Simulation summary

| Formula | Space group | System | Theory | Remark | Result | expt. |
|---|---|---|---|---|---|---|
| calcite-type InBO3 | R-3c | - | AFQMC on the volume (with the RPA's size correction) | - | bulk modulus by AFQMC 176 GPa; volume by AFQMC 10.41 Å³ per atom; correction by AFQMC to the volume -0.8 % | bulk modulus 158 GPa (synchrotron powder XRD in a diamond anvil cell at room temperature), volume 10.36 Å³/atom (296 K, diffraction) |
| ordered Cd0.8Zn0.2Se | R3m, rhombohedral | (11-23) surface plane | r2SCAN+rVV10 | - | surface energy 0.6 J/m2 | - |
| Tc2FeGa3 | P4/mmm | - | r2SCAN | - | energy of formation 0.0 eV/atom | - |
| NaPt6Ge4 | P-6m2, hexagonal | - | PBEsol | - | energy of formation -0.5 eV/atom | - |
| tantalum monoxide | Pm-3m, cubic | - | r2SCAN | - | bulk modulus 284 GPa | - |
| ordered Ga1.5Al0.5O3 | R-3, rhombohedral | - | r2SCAN | - | volume 9 Å³/atom | - |
| ZrRhAs | F-43m, cubic | - | the RPA on a second structure type (on r2SCAN's orbitals) | - | relative energy of the ZrBeSi-type form by the RPA 201 meV per atom | - |
| Nb5S4 | I4/m | - | r2SCAN | - | volume 17 Å³/atom | - |
| B2 DyAl | - | - | r2SCAN | - | density 6.84 g/cm³; energy above competing phases 39 meV/atom; states at Fermi level 0.31 per eV per atom | DyAl (rhombic, Pbcm): density 6.783 g/cm³ (X-ray density) |
| MgMoN2 | P63/mmc, hexagonal | - | derived from DFT (r2SCAN) | - | band gap of the r2SCAN run from which G0W0 starts 0.82 eV | - |
| KNaZn3O4 | Cm, monoclinic | (001) surface plane | r2SCAN | may be polar | surface energy 1.1 J/m2 | - |
| low-temperature magnesium nickel hydride | - | - | HSE06 | - | theoretical band gap 2.5 eV | band gap 1.68 eV (low-temperature monoclinic, powder, resistivity and reflection) |